{"formula": "MnCu₂O₃", "sg": "Pmmn", "xc": "DFT-r2SCAN", "net magnetization [μ_B/atom]": 0.0}
{"formula": "CdCl2-type NiCl2", "sg": "R-3m", "case": "+2% biaxial strain in the (0001) plane, other dimensions held", "xc": "rev-vdW-DF2", "net magnetization [μ_B/atom]": 0.7}
{"formula": "Cd2Ni2OF6", "sg": "Fd-3m", "xc": "DFT-r2SCAN", "net magnetization [μ_B/atom]": 0.0}
{"formula": "CaMnS3", "sg": "P63mc", "case": "on the lattice of SrMnS3", "xc": "DFT (LDA)", "net magnetization [μ_B/atom]": 0.6}
{"formula": "Fe2SeTe", "case": "sheet", "xc": "DFT-r2SCAN", "net magnetization [μ_B/atom]": 1.7}
{"formula": "Ti₃Mn₃Sn₂", "sg": "P6̄m2", "case": "+1% [0001] uniaxial strain", "xc": "revPBE", "remark": "doubtful", "net magnetization [μ_B/atom]": 0.7}
{"formula": "Fe₅Co₄Pd", "sg": "P4/mmm", "case": "-0.5% equibiaxial strain in (001)", "xc": "DFT (LDA)", "net magnetization [μ_B/atom]": 2.1}
{"formula": "MnGa2O4", "sg": "Fd-3m", "xc": "LDA+U", "net magnetization [μ_B/atom]": 0.0}
{"formula": "CuCr4AlTe8", "sg": "F-43m", "xc": "DFT-PBE", "net magnetization [μ_B/atom]": 0.9}
{"formula": "RhCo", "sg": "P3̄m1", "case": "+1% [112̄0] uniaxial strain", "xc": "DFT-PBEsol", "net magnetization [μ_B/atom]": 0.0}
{"formula": "IrRhCo₂", "sg": "Cm", "case": "-2% [010] uniaxial strain", "xc": "DFT-PBEsol", "net magnetization [μ_B/atom]": 0.6}
{"formula": "VHfZrNbO₈", "sg": "I4̄", "case": "pressurized to 4.5 GPa", "xc": "HSEsol", "net magnetization [μ_B/atom]": 0.2}
{"formula": "Na₂CuGe₂O₆", "sg": "P2₁/c", "xc": "PBE+U+D3(BJ)", "net magnetization [μ_B/atom]": 0.1}
{"formula": "Fe2CoPd2Ni3", "sg": "C2/m", "case": "+1.6% biaxial strain in the (010) plane", "xc": "rev-vdW-DF2", "net magnetization [μ_B/atom]": 1.2}
{"formula": "L10 NiFe", "case": "uniaxial [001] strain of +3%, laterally clamped", "xc": "DFT-r2SCAN", "net magnetization [μ_B/atom]": 1.8, "observed": "unstrained Fe0.5Ni0.5 (alloy, Fm-3m): saturation moment per atom 1.56 μB (single crystal, 300 K, disordered, volume magnetization)"}
{"formula": "FeCoPtNi", "sg": "Pmmm", "case": "-1.2% equibiaxial strain in (010)", "xc": "DFT-PBEsol", "net magnetization [μ_B/atom]": 1.4, "observed": "unstrained Fe0.25Co0.25Ni0.25Pt0.25 (alloy, Fm-3m): saturation moment per atom 1.456 μB (50 K, isothermal magnetization curve)"}
{"formula": "ScMnCo", "sg": "Amm2", "case": "+2% (100) biaxial strain, out-of-plane dimension fixed", "xc": "r²SCAN+rVV10", "net magnetization [μ_B/atom]": 1.1}
{"formula": "BiVS₄", "sg": "P2/m", "case": "+0.75% [010] uniaxial strain", "xc": "PBE+D3(BJ)", "net magnetization [μ_B/atom]": 0.0}
{"formula": "MoMn", "sg": "R-3m", "xc": "PW91", "remark": "not the ground state", "net magnetization [μ_B/atom]": 0.8}
{"formula": "CoNi₃V₈", "sg": "Pm3̄m", "xc": "revPBE", "net magnetization [μ_B/atom]": 0.1}
{"formula": "MnNiAs₂", "sg": "P3̄m1", "case": "-3.6% (0001) biaxial strain, out-of-plane dimension fixed", "xc": "DFT-PBE", "remark": "not the ground state", "net magnetization [μ_B/atom]": 0.5}
{"formula": "K₅Mn₃O₆", "sg": "I4̄2d", "xc": "DFT-r2SCAN", "net magnetization [μ_B/atom]": 1.0}
{"formula": "Y₂SbVO₇", "sg": "Imma", "xc": "DFT-r2SCAN", "net magnetization [μ_B/atom]": 0.0}
{"formula": "CuVOSe", "sg": "Pmm2", "xc": "DFT-PBEsol", "net magnetization [μ_B/atom]": 0.4}